DFT results

At the MS-B86bl level, ZrCoNi2Al4 (space group P4/mmm) shows a volume of 14 Å³/atom.
According to HSE06+D3(BJ), Ca6SO2F6 (space group P-31m) has a volume of 14 Å³/atom.
At the rVV10 level, triclinic C7H6N4S3 (space group #2) (remark: doubtful: the cell isn't fully relaxed) shows a volume of 12 Å³/atom. In experiments on it, the volume is 12.04 Å³/atom (100 K, diffraction).
According to LDA, Ba3CaSe4 (space group P4/mmm) has a volume of 32 Å³/atom.
At the r²SCAN level, LiMnZrS4 (space group Imma) shows a volume of 20 Å³/atom.
At the r²SCAN level, hexagonal Ir3Mo (space group #194) (-0.5% equibiaxial strain in (0001)) shows a volume of 14 Å³/atom. Experiment gives unstrained Ir3Mo (P63/mmc) a volume of 14.29 Å³/atom (diffraction).
According to vdW-DF-cx, trigonal ZnCdMg2O4 (space group #156) (+2.4% equibiaxial strain in (0001)) has a volume of 13 Å³/atom.
According to r²SCAN, C15 TaV2 (space group Fd-3m) has a volume of 15 Å³/atom. As measured, it has a volume of 15.29 Å³/atom (diffraction).
According to MACE-MPA-0 (machine-learned potential), tetragonal Zn2Pt2Sc (space group #123) has a volume of 17 Å³/atom.
At the HSE level, Mg2SnZn2Te5 (space group I-4m2) shows a volume of 34 Å³/atom.
At the LDA level, tetragonal AlCoSc2 (space group #123) shows a volume of 16 Å³/atom.
At the revTPSS level, orthorhombic Hg3MgSe3Te (space group #38) shows a volume of 31 Å³/atom.
According to HSE, tetragonal TiHf3Ba4O11 (space group #99) has a volume of 15 Å³/atom.
According to SevenNet-0 (machine-learned potential), orthorhombic Cu3ScO6 (space group #65) (-1.5% axial strain in the [010] direction) has a volume of 10 Å³/atom.
According to HSE, orthorhombic PtMoSi (space group #65) has a volume of 14 Å³/atom.
According to r²SCAN, orthorhombic GaB2As3 (space group #44) has a volume of 16 Å³/atom.
According to PET-OMat-S (machine-learned potential), PdCu (space group R-3m) (at 9 GPa) has a volume of 13 Å³/atom. In experiments on PdCu (Pm-3m) at ambient pressure, the volume is 13.34 Å³/atom (diffraction).
At the SCAN+rVV10 level, B2 lead selenide shows a volume of 26 Å³/atom. In experiments on PbSe (Fm-3m), the volume is 28.71 Å³/atom (diffraction).
At the r2SCAN+D3(BJ) level, monoclinic C2H6Cu (space group #14) shows a volume of 7 Å³/atom.
According to r2SCAN+D3(BJ), CdI2-type SiS2 (space group P-3m1) has a volume of 18 Å³/atom. In the lab, SiS2 (I-42d) shows a volume of 21.34 Å³/atom (diffraction).
According to LDA, FeTi2Si2 (space group C2/m) (-1% biaxial strain in the (001) plane) has a volume of 13 Å³/atom.
At the HSE level, tetragonal InPt2Ti2Sb (space group #122) shows a volume of 20 Å³/atom.
At the r²SCAN level, TaRh (space group Cmmm) shows a volume of 16 Å³/atom.
According to r²SCAN, orthorhombic Zn2Pt3Mg3 (space group #71) has a volume of 15 Å³/atom.
At the HSE06+D3(BJ) level, triclinic C7H11NO5 (space group #2) (-2% axial strain in the [010] direction) shows a volume of 9 Å³/atom. Experiment gives unstrained C7H11NO5 (P-1) a volume of 9.05 Å³/atom (295 K, diffraction).
At the SevenNet-l3i5 (machine-learned potential) level, rhombohedral GaHgSbS (space group #160) shows a volume of 29 Å³/atom.
According to r2SCAN+D3(BJ), monoclinic InSb3S2Se2Te2 (space group #8) has a volume of 28 Å³/atom.
At the rSCAN level, cubic CuRh2Ge (space group #225) shows a volume of 13 Å³/atom.
At the EAM (force field) level, Ni2AgPb (space group Fm-3m) shows a volume of 17 Å³/atom.
At the GGA-PBEsol level, tetragonal RhIn2 (space group #140) shows a volume of 19 Å³/atom.
According to GGA-PBEsol, cubic ScB3N4 (space group #215) has a volume of 8 Å³/atom.
At the r2SCAN+D3(BJ) level, triclinic Al2Si4Se11 (space group #2) shows a volume of 28 Å³/atom.